Computed values

| Formula | Symmetry | System | Method | Remark | Result | measured |
|---|---|---|---|---|---|---|
| alpha-gallium nitride | - | - | GGA-PBE | - | compression modulus 171 GPa | bulk modulus = 188 GPa (hexagonal) |
| CuPt-ordered GaP<sub>0.5</sub>As<sub>0.5</sub> | #160 | - | GFN1-xTB (tight binding) | - | lowest zone-centre optic mode frequency (negative when imaginary) 58.86 1/cm | - |
| tetragonal Zr<sub>2</sub>HfCN<sub>2</sub> | #139 | - | SCAN | - | density of states within about 0.2 eV of the Fermi energy 0.240 states/eV per atom | - |
| spinel Y<sub>2</sub>CdS<sub>4</sub> | #227 | -1.5% equibiaxial strain in (001) | DFT-LDA | - | theoretical band-gap energy 0.80 eV | - |
| trigonal ordered Si<sub>0.5</sub>Ge<sub>0.5</sub> | #156 | - | GFN1-xTB (tight binding) | - | modulus of rigidity (Hill average) 37.65 GPa; Young's modulus E in the Hill approximation 96.88 GPa; C<sub>11</sub> 133.5 GPa; C<sub>12</sub> 51.97 GPa; C<sub>13</sub> 40.19 GPa; C<sub>33</sub> 149.2 GPa | - |
| CsCl-type cesium bromide | - | +2.4% equibiaxial strain in (110) | GGA-PBEsol | - | theoretical minimum direct band gap 4.276 eV | unstrained CsBr (Pm-3m): band gap = 7.18 eV |
| cubic Sc<sub>3</sub>BSn | #221 | at the lattice parameters of Sc<sub>3</sub>BPb | MACE-MPA-0 (machine-learned potential) | - | longitudinal acoustic velocity (polycrystalline average) 5.561 km s⁻¹; speed of sound (shear waves, polycrystal) 3.620 km s⁻¹; Debye temperature derived from elastic moduli 431.2 K | - |
| monoclinic MnMoGe<sub>2</sub> | #4 | - | WC | - | density of states within about 0.2 eV of the Fermi energy 0.606 states/eV per atom; spin polarisation in the vicinity of the Fermi level 1.59 %; maximum spin magnetic moment on a single atom 2.499 μ_B | - |
| tetragonal Ga<sub>3</sub>AsSb<sub>2</sub> | #119 | - | HSE | - | theoretical band-gap energy 0.70 eV | - |
| defect chalcopyrite CdGa2Se4 | I-4 | - | GGA-PBE | - | atomic volume 27.0 Å^3/atom | volume = 25.28 Å³/atom (diffraction) |
| alpha-quartz BeF2 | P3121 | +2.25% shear strain between [11-20] and [0001] | GGA-PBEsol | doubtful | hole eff. mass (directional harmonic avg.) 6.166 m_0 | - |
| trigonal ordered Ge<sub>0.25</sub>Si<sub>0.75</sub>O<sub>2</sub> | #150 | 12% unlike-species pairs, P321 ordering | r²SCAN | - | formation energy from the elements -2.72 eV per atom | - |